Formula	Space group	Case	Theory	Calculated band gap Eg [eV]	experiment
rock-salt InSe	Fm-3m	+3% uniaxial strain along [001], other dimensions held	r²SCAN-L	0.0	unstrained InSe (γ (InSe-I)): band gap 1.27 eV (298 K)
orthorhombic CaZr2SO8	Cmmm	-	HISS	4.1	-
rutile-type ZrO2	P42/mnm	+2% biaxial strain in the (001) plane	HSE06	5.1	unstrained ZrO2 (phase not stated): band gap 5.8 eV
thortveitite-type Sc2Si2O7	-	(001) in-plane biaxial strain of +1.2%	HSE06	6.3	-
ScTaO4	Pnc2	-	HISS	6.1	-
ScInAlN3	P3m1	at 4 GPa	HSE06	2.9	-
tetragonal Sr4PbSe5	I4/m	at the lattice parameters of Sr4PbS5	HSE06	2.5	-
trigonal WSTe	P3m1	-	N12	0.0	-
rhombohedral CsFeF6	R-3m	-	GW (G₀W₀@r²SCAN)	5.7	-
orthorhombic Ni6BiSb	Cmmm	-	PBEsol+SOC	0.0	-
tetragonal ScCu2NiB	P4/mmm	-	r2SCAN	0.0	-
hexagonal ordered NbSe0.75S0.25	P-6m2	-	HSE12s+SOC	0.0	-
B2 PdCu	-	(111) in-plane biaxial strain of -1%	HISS	0.0	unstrained PdCu (Pm-3m): band gap 0 eV (metallic, no gap)
LaCd2SnGe	I4mm	-	HISS	0.0	-
MgSiN2	I-42d	on the lattice of CdSiN2	HSE06	4.6	unstrained MgSiN2 (wurtzite-type superstructure, orthorhombic, Pna21): band gap 5.6 eV (powder, X-ray absorption and emission spectroscopy)
orthorhombic TaNbFe	Imma	-	HSE06	0.0	-
monoclinic NaLiHg2I6	Cm	-	PBE0-1/3	3.6	-
trigonal Co6N	P-31m	-	HSE06	0.0	-
orthorhombic Li2PbSSe2	Cmc2_1	-	PBE0-1/3	3.0	-
chalcostibite CuSbS2	-	(100) in-plane biaxial strain of -1.2%	N12-SX	1.6	CuSbS2 (Pnma): band gap 1.5 eV (direct, p-type)
hexagonal CaPtSi2	P6_3/mmc	-	PBEsol	0.0	-
Al2O3	Cmc21	+3% biaxial strain in the (001) plane, other dimensions held	mBJ	6.1	unstrained Al2O3 (phase not stated): band gap 8.8 eV
monoclinic AgPdSn	Cm	at the lattice parameters of AgInSn	PBEsol	0.0	-
SrB2S4	Cccm	-	TASK	3.5	-
rhombohedral In2Ga2N3Sb	R3m	P = 4 GPa	HSE06	0.0	-
HfTiSn2C4	P3m1	-3% biaxial strain in the (11-20) plane	GW (G₀W₀@r²SCAN)	1.7	-
hexagonal RaPdO3	P6_3mc	-	HSE06	3.2	-
rhombohedral CB4Cl6O	R3m	P = 4.5 GPa	LDA	3.6	-
trigonal Zr3TeSe5	P31m	-	HSE06+D3(BJ)	0.3	-
tetragonal KCs2F3	I4/mmm	-	DD-r²SCANH	7.9	-
monoclinic Sc2GaAlN4	C2/m	P = 4 GPa	DD-r²SCANH	2.3	-
Mo3S3Se2Te	P3m1	+1.6% uniaxial strain along [1-100]	LDA	0.0	-